Simulation summary

HSE06@PBE predicts that a slab cut parallel to the (110) plane of MgZnO2 (around 8 Å thick, {100} surface in the parent cubic setting) has a calculated Eg^dir of 4.279 eV.

In experiments on LaLuO3 (Pnma), the optical gap is 5.6 eV (at an unstated temperature, on a single crystal). DFT (PBE) predicts that lanthanum lutetium oxide (space group P2_1/m) has a calculated Eg^dir of 4.117 eV.

PBE0@PBE predicts that HfSiC2 (space group R3m) has a calculated Eg^dir of 2.790 eV.

HSE06@PBE predicts that GeSiO4 (space group P2_1) has a calculated Eg^dir of 6.226 eV.

HSE06 hybrid DFT gives the (11-20) surface of Al2NP (space group R3m) (film 8.7 angstroms in thickness) a calculated Eg^dir of 1.771 eV.

When bulk CdTe (F-43m) is measured, the band gap is 1.56 eV (0 K). HSE06@PBE predicts that the (110) surface of zinc-blende CdTe (space group F-43m) (6.9 Å film) has a calculated Eg^dir of 2.238 eV.

DFT (PBEsol) gives the (110) surface of YSc4N5 (space group I4/m) (film 10.2 angstroms in thickness) a calculated Eg^dir of 0.511 eV.

HSE06 hybrid DFT gives the (11-20) surface of ScAlN2 (space group P3m1) (film 8.3 angstroms in thickness) a calculated Eg^dir of 3.151 eV.